First-principles data

Al4InSb5 in #160 by PBEsol (remark: doubtful) -> static relative permittivity 14.8
LaSi2NbO8 in I-4m2 by PBE -> static relative permittivity 20.3
AlGaP2 in #26, under uniaxial strain of +1.2% in the [001] direction by PBEsol -> static relative permittivity 11.6
cadmium chloride (CdCl2) in #166, (0001) plane strained biaxially by +3% by PBE+D3(BJ) -> static relative permittivity 7.4
InAl5As6 in #157 by PBEsol -> static relative permittivity 12.3
rock salt lithium bromide in #225 by PBE+D3 -> static relative permittivity 16.1 [observed: static permittivity = 13.23 (290 K)]
hexagonal zinc selenide by PBE (remark: doubtful) -> static relative permittivity 10.5 [observed: ZnSe (F-43m): static permittivity = 9.1 (unclamped)]
TiGeO4 in #113 by PBEsol -> static relative permittivity 142.5
InScO3 in #161 by PBEsol -> static relative permittivity 16.5
PbFCl in #216 by LDA (remark: doubtful) -> static relative permittivity 79.8
Si2GeN4 in #1, [010] axis strained by +1%, remaining dimensions unchanged by r2SCAN -> static relative permittivity 8.2
InSc3N4 in #221, (001) plane strained biaxially by -1.6% by PBE (remark: doubtful) -> static relative permittivity 73.3
vacancy-ordered double perovskite rubidium hexachlorostannate in #225, under uniaxial strain of +3% in the [110] direction by r2SCAN -> static relative permittivity 6.7
hafnium silicate (HfSiO4) in #216, (111) plane strained biaxially by -1% by PBE -> static relative permittivity 3.9 [observed: unstrained HfSiO4 (I41/amd): static permittivity = 9.71 (powder, LCR meter at 1 MHz)]
PbFCl-type BaFBr, under uniaxial strain of -1.2% in the [110] direction by PBEsol -> static relative permittivity 9.0
Zn2SSe in #160 by PBEsol -> static relative permittivity 9.7
gallium phosphide (GaP) in #166, (11-20) plane strained biaxially by +0.5% by r2SCAN -> static relative permittivity 12.3 [observed: unstrained GaP (zincblende, F-43m): static permittivity = 11.1 (300 K)]
ScTaCl8 in P2, +2% biaxial strain in the (001) plane by PBE+D3(BJ) -> static relative permittivity 6.5
CdLi2SiS4 in #82, under uniaxial strain of -2% in the [001] direction by PBE -> static relative permittivity 8.0
anti-CdCl2-type cesium oxide in #166, +2.4% biaxial strain in (0001), no Poisson relaxation by r²SCAN+D3(BJ) -> static relative permittivity 11.3
TiZrBa2O6 in #225 by r2SCAN -> static relative permittivity 127.0
rhombohedral aluminum carbide in #166, +3% biaxial strain in (0001), no Poisson relaxation by PBEsol -> static relative permittivity 20.1
Al3GaP2As2 in #6, under uniaxial strain of +0.8% in the [001] direction by PBEsol (remark: doubtful) -> static relative permittivity 11.8
B2 rubidium chloride by PBEsol -> static relative permittivity 7.7 [observed: RbCl (NaCl type, Fm-3m): static permittivity = 5]